formula	symmetry	case	observed	theory	result
NbWCr2N2	P4mm, No. 99	-	-	DFT (PBE)	lattice constant a 2.999 Å; lattice constant c 7.327 Å; density 10.30 g/cm³; mean distance to the nearest neighbour 2.064 Å; shortest distance between two atoms 1.988 Å
LiAg2Ge	Fm-3m	-	a = 6.326 Å (diffraction)	DFT (PBE)	lattice constant a 6.430 Å; density 7.378 g/cm³; mean distance to the nearest neighbour 2.784 Å; shortest distance between two atoms 2.784 Å
rhombohedral tetraaluminium tricarbide	-	-	a = 3.338, c = 24.989 Å (X-ray diffraction)	DFT (PBEsol)	lattice constant a 3.343 Å; lattice constant c 25.02 Å
rock-salt scandium(III) nitride	-	carbon at the nitrogen position (C_{N}), site fraction 1/16	-	DFT (PBEsol)	lattice constant a 4.483 Å; mean distance from the doped site to its 6 nearest neighbours 2.258 Å; change in volume per atom 0.716 %